First-principles data

According to LDA, CuAl2-type FeGe2 has a net magnetic moment of 0.32 μB per atom.
At the LDA level, Fe2Pd3 [Cmcm] (spins 90° spiral) shows a net magnetic moment of 0.00 μB per atom.
At the rVV10+SOC level, Mg4MnSTe4 [#82] shows a net magnetic moment of 0.50 μB per atom.
At the r2SCAN level, ZrMnIrSn [#216] (in the unit cell of TiMnIrSn) (remark: doubtful) shows a net magnetic moment of 0.79 μB per atom.
At the HSE12 level, DyLuNi2Ga4 [Amm2] (remark: not the ground state) shows a net magnetic moment of 0.67 μB per atom.
According to PBEsol, Co5B2 [#65] has a net magnetic moment of 0.67 μB per atom.
At the PBEsol+SOC level, BaLaFe2O6 [#123] shows a net magnetic moment of 0.67 μB per atom.
According to LDA, WFeNi6 [#123] (under 7.5 GPa) has a net magnetic moment of 0.55 μB per atom.
According to MS-PBEl, CuAu-I-type PtMn (+3% (100) biaxial strain) has a net magnetic moment of 0.00 μB per atom.
At the HSE06 level, Ca2ScFe3O8 [#8] shows a net magnetic moment of 1.07 μB per atom.
At the r2SCAN level, Co3PtAl2 [#8] shows a net magnetic moment of 0.78 μB per atom.
According to PBEsol+SOC, ordered CaCuCrTe0.5S2.5 [#6] has a net magnetic moment of 0.50 μB per atom.
According to r2SCAN, NbMnGaC [#187] (in the unit cell of VMnGaC) has a net magnetic moment of 0.66 μB per atom.
According to LDA (VWN), Fe2CoNi [#123] has a net magnetic moment of 1.91 μB per atom.
According to PBEsol, hexagonal Fe3Ge (-2.4% (0001) biaxial strain) has a net magnetic moment of 1.50 μB per atom. In experiments on unstrained Fe3Ge (P63/mmc), the net moment is 1.5 μB/atom (by magnetisation measurements).
At the HSE06 level, Mg2ScCrO6 [#12] (in the unit cell of Mg2ScMoO6) shows a net magnetic moment of 0.10 μB per atom.
According to r²SCAN+rVV10, HfMoVS6 [#149] has a net magnetic moment of 0.33 μB per atom.
At the PBEsol level, Fe3Pb [#194] (in the unit cell of Fe3Sn) shows a net magnetic moment of 1.66 μB per atom.
According to r2SCAN, Ce2S2Te [#164] has a net magnetic moment of 0.40 μB per atom.
According to HSE06, Mg2Mn2S3Se [Cm] has a net magnetic moment of 0.00 μB per atom.
At the LDA level, MnFeCo3Ni3 [P4mm] shows a net magnetic moment of 1.12 μB per atom.
At the PBEsol level, Mg2GdAg [#139] (under 1.5 GPa) shows a net magnetic moment of 0.00 μB per atom.
At the r2SCAN level, LaMn2Ge2N [#65] shows a net magnetic moment of 0.00 μB per atom.
At the HSE06 level, LiLa2FeO6 [#148] (-3% (11-20) biaxial strain) (remark: not the ground state) shows a net magnetic moment of 0.30 μB per atom.
According to HISS, Fe3B [I-42m] (-1.2% biaxial strain in the (100) plane) has a net magnetic moment of 1.97 μB per atom.
According to PBEsol, CmCl3 [#176] has a net magnetic moment of 1.75 μB per atom.
According to PBEsol, RuCoSi [P4/nmm] (-3% biaxial strain in the (001) plane) has a net magnetic moment of 0.21 μB per atom.
At the LDA level, MnPt2Ni3 [#47] (under 4 GPa) shows a net magnetic moment of 0.68 μB per atom.
According to rev-vdW-DF2, Fe2Al3 [#139] (remark: doubtful) has a net magnetic moment of 0.02 μB per atom.
At the PBEsol+SOC level, LiFeC2O6 [R-3] (remark: not the ground state) shows a net magnetic moment of 0.50 μB per atom.
At the optB86b-vdW level, Co7Si [#225] shows a net magnetic moment of 1.18 μB per atom.
According to r2SCAN, Ir2CoPdSi2 [#156] (-2% (0001) biaxial strain) has a net magnetic moment of 0.20 μB per atom.